Computed values

- MnNaPO$_5$ (P$\bar{1}$): PET-OMat-S (machine-learned potential) average volume per atom 11 Å3/atom
- CH$_7$Ga$_3$O (P$\bar{1}$), (010) in-plane biaxial strain of -3.6%, no out-of-plane cell relaxation: HSE06+D3(BJ) electron effective mass m* 0.94 m_e
- wurtzite-derived Mg$_2$PN$_3$, (100) biaxial strain, ε = -1.2%: HSE06 theoretical electronic band gap 5.2 eV [experiment: unstrained Mg2PN3 (Cmc21): band gap = 5.3 eV (powder, N K-edge X-ray emission and absorption spectroscopy)]
- FeGe2F6 (P-1), -3% biaxial strain in the (001) plane: optPBE-vdW net magnetization 0.4 μ_B/atom
- Zn$_6$STe$_5$ (P3m1): r2SCAN cell length a 4.237 angstrom, unit cell dimension c 20.87 angstrom, theoretical density 5.437 g/cm³, mean nearest-neighbour distance 2.565 angstrom
- MgSiO3 post-perovskite (Cmcm): r²SCAN+D3(BJ) theoretical electronic band gap 6.2 eV [experiment: MgSiO3 (enstatite, Pbca): band gap = 8.8 eV (300 K, normal-incidence specular reflectance)]
- NiSbO2 (C2221), spins alternating (001) planes: r2SCAN net magnetization 0.0 μ_B/atom
- In$_2$Sc$_2$Al$_3$N$_7$ (I4/mmm): PBEsol average volume per atom 11 Å3/atom